Simulation summary

According to HSE06, hexagonal AuRhO2 (P6_3/mmc, hexagonal) has a computed minimum direct band gap of 2.648 eV.
At the HSE06 level, tetragonal Fe4Al3GaGe4 (I4mm, tetragonal) shows a V/N of 14.0 Å^3/atom.
According to PET-OMat-S (machine-learned potential), CdZnGe2As4 (I-4) has a formation energy from the elements of -0.11 eV atom⁻¹.
According to Hartree-Fock, rhombohedral HgZn4Se2Te3 (R3m, rhombohedral) (uniaxial [11-20] strain of +2.4%) has a strain energy per atom of 3.230 meV per atom and a uniaxial stress (tension positive) of 1.393 GPa.
At the PBEsol level, YTlSe2 (P63/mmc) shows a V/N of 27.8 Å^3/atom.
According to SevenNet-l3i5 (machine-learned potential), zinc-blende BeSe (-1.2% (111) biaxial strain) has a lowest zone-center optical phonon frequency (negative if imaginary) of 479.8 cm-1.
According to SevenNet-l3i5 (machine-learned potential), trigonal Ti3C2N (P-3m1, trigonal) (remark: without LO-TO splitting) has an ω_max(Γ) of 662 cm-1.
At the LDA level, rhombohedral Cd5SSe3Te (R3m, rhombohedral) shows a formation energy from the elements of -0.43 eV atom⁻¹.
According to PBEsol, orthorhombic BaMg2Se2S (Imm2, orthorhombic) has a V/N of 24.6 Å^3/atom.
According to vdW-DF3-opt2, cubic Cu3AsSe4 (P-43m, cubic) has a computed VBM–CBM gap of 0.00 eV. In experiments on Cu3AsSe4 (I-42m), the band gap is 0.88 eV (298 K).
According to HSE06, cubic ZrCoCuZn (F-43m, cubic) has a net magnetization of 0.46 μB/atom.
According to AM05, hexagonal ScGa2 (P6/mmm, hexagonal) has a V/N of 17.1 Å^3/atom. Experimentally, ScGa2 (Imma) has a volume of 18.06 Å³/atom (diffraction).